DFT results

At the LDA level, rock-salt InN [Fm-3m] (compare: structure) shows a DFT-LDA bandgap Eg of 0.24 eV. In the lab, InN (wurtzite, P63mc) shows a band gap of 0.7 eV (298 K, approximate).

According to LDA, Li₄Pd [I4/m] (compare: elements) has a DFT-LDA bandgap Eg of 0.00 eV.

At the LDA level, NbNTe [P4/nmm] (compare: mixture) shows a DFT-LDA bandgap Eg of 0.00 eV.

At the LDA level, ordered Hf₀.₅Zr₀.₅Co₂ [F-43m] (compare: unasked) shows a DFT-LDA bandgap Eg of 0.00 eV.

According to LDA, NaNi₂GeO₆ [C2/m] (compare: mixture) has a DFT-LDA bandgap Eg of 0.00 eV.

According to LDA, In(OH)3 [R3c] (compare: structure) has a DFT-LDA bandgap Eg of 2.92 eV. Experimentally, In(OH)3 (cubic, Im-3) has a band gap of 4.99 eV (powder, UV-vis diffuse reflectance).